DFT (r2SCAN) run on Mg₆Ge₂Si [Immm], neutral V(Mg) finished: net moment change per monovacancy (ΔM_vac) = 0.00 μ_B
DFT (r2SCAN) run on YSbSe₃ [Pnma] finished: electronic contribution to the dielectric constant from r2SCAN = 11.64
hybrid DFT (HSE06) run on Sr₂Bi₂S₅ [Pnma] finished: calculated Eg^dir = 2.20 eV, calculated electronic band gap Eg with SOC included = 1.59 eV
rev-vdW-DF2 run on GaTe [R3̄m] finished: mean atomic volume = 31 Å³/atom; vs measured: GaTe (C2/m): volume 29.94 Å³/atom (diffraction)
DFT (r2SCAN) run on KYP₂O₇ [C2/c] finished: mean atomic volume = 15 Å³/atom
DFT (r2SCAN) run on La₃Pd₃Au₂ [P6̄2m] finished: mean atomic volume = 24 Å³/atom
DFT (r2SCAN) run on Ba₂Y₂O₅ [Pbam] finished: incompressibility = 86 GPa
DFT (r2SCAN) run on Tm₃Cu₄Ge₄ [Immm] (remark: 4f moments left out) finished: net magnetization = 0.0 Bohr magnetons per atom